First-principles data

According to PBE0, wurtzite zinc sulfide has a calculated band gap of 4.03 eV. As measured, ZnS (P63mc) has a band gap of 3.91 eV (2H, 2 K, gap at Gamma).
At the rev-vdW-DF2 level, stibnite antimony trisulfide in #62 shows a bulk modulus of 30 GPa. When it is measured, the bulk modulus is 26.9 GPa (pressure-volume equation of state).
According to r²SCANh, yttrium gallium garnet (Y₃Ga₅O₁₂) in #230 has a calculated least direct gap of 5.22 eV. In experiments on it, the optical gap is 5.93 eV (8 K, host exciton peak).
At the optB86b-vdW level, Ag2 K1 P1 S4 in #121 shows a volume of 22.2 Å³ per atom. In experiments on Ag2 K1 P1 S4 (I-42m), the volume is 22.56 Å³/atom (diffraction).
According to QSGW with the vertex, cadmium telluride (CdTe) (r2SCAN+rVV10 optimized structure) has a calculated least direct gap of 1.94 eV. Experiment gives it a band gap of 1.4 eV (p-type electrode).
According to LDA, fcc calcium in #225 has an elastic constant C33 of 23.7 GPa, an elastic constant C44 of 11.6 GPa and an elastic constant C66 of 11.6 GPa. In the lab, it shows a C44 of 16.3 GPa (fcc, single crystal, 295 K).
At the revTPSS level, rubidium tetrachlorocuprate (Rb₂CuCl₄) in #64 shows a calculated band gap of 0.45 eV.
According to HSE06+D3, boron carbide (B₄C) in #8 has a static permittivity of 7.6. Experimentally, B4C (rhombohedral, R-3m) has a static permittivity of 10.
According to CAM-B3LYP, indium antimonide (InSb) (r2SCAN+rVV10 optimized structure) has a calculated least direct gap of 2.31 eV. In experiments on it, the band gap is 0.17 eV (ZnS type, 298 K).
At the vdW-DF2 level, KNbO3 in Pm-3m shows an elastic constant C33 of 352 GPa, an elastic constant C44 of 90.6 GPa and an elastic constant C66 of 90.6 GPa. When it is measured, the C44 is 90 GPa (cubic perovskite).
According to vdW-DF3-opt2, Reuss's bound, as under hydrostatic pressure, NiSO4·H2O in C2/c has a bulk modulus of 67 GPa. Experiment gives it a bulk modulus of 63.4 GPa (single crystal, single-crystal XRD in a diamond-anvil cell to 2.3 GPa).
According to LDA, B11 Li6 O22 Rb5 in #5 has a lattice constant a of 11.408 Å, a lattice constant b of 7.053 Å, a lattice constant c of 13.367 Å and a cell angle β of 106.56 degrees.